Calculated properties

When ordered SrHf0.5Zr0.5O3 [P4/mcc] is calculated with GGA-PBE, the volume is 14.1 Å³/atom. As measured, BN (F-43m) has a volume of 5.91 Å³/atom (diffraction). We ran PET-OMAD-S+D3(BJ) (machine-learned potential) on w-BN [P63mc] and found that its volume is 5.8 Å³/atom. When PbGe4S5 [I4/mmm] is calculated with GGA-PBEsol, the volume is 20.8 Å³/atom. We ran r2SCAN meta-GGA on ordered RbO3I0.5Br0.5 [R3m] (+1% biaxial strain in the (10-10) plane) and found that its volume is 18.7 Å³/atom. When zirconium niobium molybdenum silicide (ZrNbMo2Si4) [Pmmm] is calculated with PET-OMat-S (machine-learned potential), the volume is 15.8 Å³/atom. We ran GGA-PBE on tin tantalum germanide (Sn4TaGe3) [P3m1] and found that its volume is 30.4 Å³/atom. In the lab, unstrained LaFe3B4O12 (R32) shows a volume of 10.09 Å³/atom (diffraction). We ran PET-OMat-S (machine-learned potential) on huntite-type LaFe3B4O12 (+1.5% biaxial strain in the (0001) plane) (remark: not the ground state) and found that its volume is 10.7 Å³/atom. When ordered Ga0.75Al0.25As0.25P0.5Sb0.25 [Amm2] is calculated with PET-OMat-S (machine-learned potential), the volume is 23.6 Å³/atom. When ordered Ga0.5Al0.5Sb0.25As0.75 [P-4m2] is calculated with SCAN, the volume is 24.3 Å³/atom. We ran SCAN on Si3CGe2 [P3m1] and found that its volume is 17.5 Å³/atom. We ran r2SCAN meta-GGA on YCd4PO4 [P4/mmm] (+2.4% biaxial strain in the (001) plane) and found that its volume is 17.0 Å³/atom. When Cs2ScTlCl6 [Fm-3m] (+0.8% biaxial strain in the (001) plane) is calculated with MACE-MPA-0 (machine-learned potential), the volume is 35.9 Å³/atom. When Pb3SeTe2 [P-6m2] is calculated with PET-OMat-S (machine-learned potential), the volume is 33.9 Å³/atom. We ran GGA-PBEsol on cobalt nickel oxide (CoNiO2) [C2/m] and found that its volume is 8.8 Å³/atom. When Ti3MoCN [Imm2] is calculated with r2SCAN meta-GGA, the volume is 12.9 Å³/atom. When Ba2Mn2OSe2F2 [I4/mmm] (no spin) is calculated with GGA-PBEsol, the volume is 16.9 Å³/atom.